Compound, Symmetry, Case, Functional, Remark, Result, experimental value
ZrAuZn, P63/mmc, -, DFT-PBEsol, -, E_f -0.54 eV atom⁻¹, -
wurtzite beryllium oxide, -, +3.6% uniaxial strain along [1-100], revM11, -, computed E_g^dir 15.37 eV, "unstrained BeO (wurtzite, P63mc): band gap 10.6 eV"
ordered In0.25Ga0.5Al0.25As0.25P0.75, Cm, -, DFT-PBEsol, doubtful, average electronic part of the relative permittivity 10.78; static refractive index n(0) averaged over directions 3.283, -
NaHTe, P21/m, -, DFT-PBEsol, doubtful, harmonic average of the effective mass of holes over crystal directions 0.589 m₀, -
Ti4ZnInO2, P-6m2, -, DFT-r2SCAN, -, density of states within about 0.2 eV of the Fermi energy 0.668 states/eV per atom, -
ZrTeHBr, R3m, -, r2SCAN+D3(BJ), -, E_f -1.21 eV atom⁻¹, -
YBiSe2F2, Pm, -, vdW-DF3-opt1, -, computed E_g 1.75 eV, -
ScCu3Ga2O6, P-3m1, -, DFT-PBEsol, -, C33 459.2 GPa; C44 26.37 GPa; Poisson's ratio ν_H in the Hill approximation 0.345; v_L (polycrystal) 6.368 km s⁻¹; v_t (polycrystal) 3.095 km s⁻¹; Debye temperature from elastic wave velocities 459.3 K, -